| Crystal | Space group | System | Theory | Remark | Result | expt. |
|---|---|---|---|---|---|---|
| TaCrTiC | P-3m1 | at 15 GPa | DFT (r2SCAN) | - | lattice parameter a 2.922 Å; c lattice constant 13.47 Å; density ρ 9.766 g/cm^3; mean NN distance 2.209 Å; average nearest-neighbor distance at the 12-coordinate Ti site 2.846 Å | - |
| TiVO4 | I-4m2 | at 4 GPa | DFT-LDA | - | magnetic moment 0.14 Bohr magnetons per atom | - |
| monoclinic CuF2 | P21/c | - | DFT (r2SCAN) | not the ground state | maximum atom-resolved spin moment 0.789 Bohr magnetons | ordered moment 0.75 μB (monoclinic distorted rutile, for Cu, neutron powder diffraction) |
| K2Ag2SeTe | P4mm | - | r2SCAN+D3(BJ) | - | average volume per atom 27.3 Å³ per atom | - |
| TaWMo2P4 | Pmm2 | - | DFT (PBE) | - | average volume per atom 14.9 Å³ per atom | - |
| InGa4As5 | I-4m2 | - | hybrid DFT (HSE06) | - | calculated band-gap energy 1.07 eV | Ga0.8In0.2As (alloy, F-43m): band gap 1.13 eV (film, 300 K, direct, epitaxial single crystal on (100) GaAs, n = 1e17 to 1e18 cm-3, electroreflectance) |
| tetragonal tungsten disilicide | - | - | DFT (PBEsol) | - | average volume per atom 13.4 Å³ per atom | volume 13.48 Å³/atom (diffraction) |
| B3PSb2 | P3m1 | +2% biaxial strain in the (0001) plane | DFT (PBEsol) | - | effective mass of electrons 0.37 m0 | - |
| silicon (Si) | C2/m | ε_[100] = +3.6%, uniaxial | DFT (r2SCAN) | without LO-TO splitting | highest-frequency Γ mode without LO–TO splitting 535 cm^-1 | unstrained Si (Fd-3m): highest zone-centre phonon 520 cm⁻¹ (Raman scattering) |
| ZrVS2Se2 | Pm | +2% uniaxial strain along [001] | PBE+D3(BJ) | - | average volume per atom 20.3 Å³ per atom | - |
| InGe2SbS5 | - | two-dimensional crystal, in-plane εxx = εyy = +1.2% | DFT-LDA | - | calculated band-gap energy 0.78 eV | - |
| CuCrGeO4 | P6222 | - | DFT (r2SCAN) | - | magnetic moment 0.43 Bohr magnetons per atom | - |